DFT results

When an atomically thin sheet of SSeZr is calculated with DFT (PBE), the theoretical E_gap is 0.63 eV.

When calcite calcium carbonate (R-3c) (under +2.25% shear between [1-100] and [0001]) is calculated with HSE06@PBE, the theoretical E_gap is 7.22 eV.

We ran DFT (r2SCAN) on KO6ScTi2 (Amm2) (P = 10 GPa) and found that its theoretical E_gap is 2.74 eV.

When MoSi2-type AlAu2 (-3% axial strain in the [001] direction) is calculated with DFT (r2SCAN), the theoretical E_gap is 0.00 eV. As measured, unstrained AlAu2 (phase not stated) has a band gap of 0 eV (metallic, no gap).

When cinnabar-type mercury telluride (under biaxial strain of +2.25% in the (0001) plane) is calculated with GW (G₀W₀@PBE), the theoretical E_gap is 0.69 eV. Experimentally, unstrained HgTe (F-43m) has a band gap of 0.0 eV (300 K).

When ordered Sc0.5In0.5N (P-3m1) (+1.2% axial strain in the [0001] direction) is calculated with DFT (PBEsol), the theoretical E_gap is 0.59 eV.

We ran DFT (LDA) on AlBP2 (P3m1) and found that its theoretical E_gap is 0.27 eV.

When ordered Cd0.5Zn0.5Te (Pmm2) is calculated with PBE0@PBE, the theoretical E_gap is 2.21 eV.

When 4H-SiC (P63mc) (-1% biaxial strain in the (11-20) plane) is calculated with PBE0@PBE, the theoretical E_gap is 3.77 eV. In the lab, unstrained SiC (4H, P63mc) shows a band gap of 3.2 eV (300 K).

We ran HSE06@PBE on wurtzite zinc selenide and found that its theoretical E_gap is 2.15 eV. When it is measured, the band gap is 2.8 eV (wurtzite, 300 K, direct).

We ran WC on an atomically thin sheet of ordered GaTe0.25Se0.25S0.5 and found that its theoretical E_gap is 1.55 eV.

We ran DFT (PBE) on Al6BGaP8 (P-42m) and found that its theoretical E_gap is 1.29 eV.

We ran hybrid DFT (HSE06) on molybdenum dioxide (Fd-3m) (at the lattice parameters of MnO2) and found that its theoretical E_gap is 0.00 eV.

When AgCuInSn (Pm) (uniaxial [001] strain of -3%, laterally clamped) is calculated with DFT (LDA), the theoretical E_gap is 0.00 eV.

When Mo2ReTe8Ti (Pmm2) (under +2.25% shear between [100] and [010]) is calculated with DFT (r2SCAN), the theoretical E_gap is 0.00 eV.

We ran DFT (LDA) on anatase (titanium dioxide) (under biaxial strain of -1.5% in the (001) plane) and found that its theoretical E_gap is 2.13 eV. In the lab, unstrained TiO2 (anatase, I41/amd) shows a band gap of 3.3 eV (powder, UV-vis diffuse reflectance).

We ran B3LYP on ordered Si0.625Ge0.375 (P-43m) (under biaxial strain of -1% in the (110) plane) and found that its theoretical E_gap is 1.58 eV.

When B3SbP4 (P-4m2) (on the lattice of B3AlP4) is calculated with hybrid DFT (HSE06), the theoretical E_gap is 0.00 eV.

We ran SCAN on ordered AlTe0.5Se0.25S0.25 (P3m1) (at the lattice parameters of Ga4Te2SeS) and found that its theoretical E_gap is 0.94 eV.

When CuO8ScW2 (C2/c) is calculated with B3LYP, the theoretical E_gap is 2.10 eV.

We ran hybrid DFT (HSE06) on GeO6Zr2 (C2) and found that its theoretical E_gap is 6.09 eV.

When strontium hydride bromide (P4/nmm) is calculated with DFT (r2SCAN), the theoretical E_gap is 4.21 eV.

We ran DFT (PBEsol) on AsMg3P (Pmm2) (under biaxial strain of +1% in the (001) plane) and found that its theoretical E_gap is 1.11 eV.

When beta-silicon nitride is calculated with HSE03, the theoretical E_gap is 5.47 eV. Experimentally, Si3N4 (amorphous) has a band gap of 5.0 eV (stoichiometric).